Computed values

Task: estimate the DFT (PBEsol) result for Bi2FeO6Sc in R3 (+2% biaxial strain in the (11-20) plane).
Answer: volume 13.2 Å3/atom

Task: estimate the r2SCAN meta-GGA result for BiO3Sc in R3m.
Answer: volume 14.8 Å3/atom
When BiO3Sc (C2) is measured, the volume is 13.73 Å³/atom (diffraction).

Task: estimate the DFT (PBEsol) result for YF3 in Pm-3m.
Answer: volume 20.3 Å3/atom
When YF3 (Pnma) is measured, the volume is 11.95 Å³/atom (diffraction).

Q: What does r2SCAN meta-GGA give for O7ScSi2Y in C2?
A: The volume is 12.2 Å3/atom.

Task: estimate the PET-OMat-S (machine-learned potential) result for N2NbV in P-6m2.
Answer: volume 9.8 Å3/atom

Task: estimate the optB88-vdW result for ordered Sc0.5In0.5N in P4/mmm (+0.75% uniaxial strain along [001]).
Answer: volume 12.5 Å3/atom

Task: estimate the DFT (PBE) result for CsCl-type RhIn in Pm-3m.
Answer: volume 17.0 Å3/atom
Experimentally, it has a volume of 16.32 Å³/atom (diffraction).

Q: What does DFT (PBEsol) give for Li4N4NbSc in P2/m?
A: The volume is 9.4 Å3/atom.

Q: What does DFT (PBE) give for full-Heusler AlFe2Nb in Fm-3m (-1.5% biaxial strain in the (001) plane)?
A: The volume is 12.6 Å3/atom.

Q: What does PET-MAD-S 1.6 (machine-learned potential) give for Ga3In2PSb4 in R3m?
A: The volume is 29.6 Å3/atom.

Task: estimate the DFT (PBE) result for SrNi2Sb2 in P-4m2.
Answer: volume 22.4 Å3/atom

Task: estimate the PBE+D3(BJ) result for WMo3S6Se2 in Cm.
Answer: volume 17.9 Å3/atom

Task: estimate the DFT (PBE) result for zinc-blende ZnS in F-43m (+1.5% biaxial strain in the (001) plane).
Answer: volume 20.3 Å3/atom
When unstrained ZnS (F-43m) is measured, the volume is 19.78 Å³/atom (diffraction).

Task: estimate the DFT-LDA result for CoSb6S2 in P-62m.
Answer: volume 22.0 Å3/atom

Q: What does r2SCAN meta-GGA give for O8ScTa2Y in P2 (+1.5% biaxial strain in the (010) plane)?
A: The volume is 12.4 Å3/atom.

Q: What does SevenNet-0 (machine-learned potential) give for Al2GaN3 in P3m1?
A: The volume is 11.0 Å3/atom.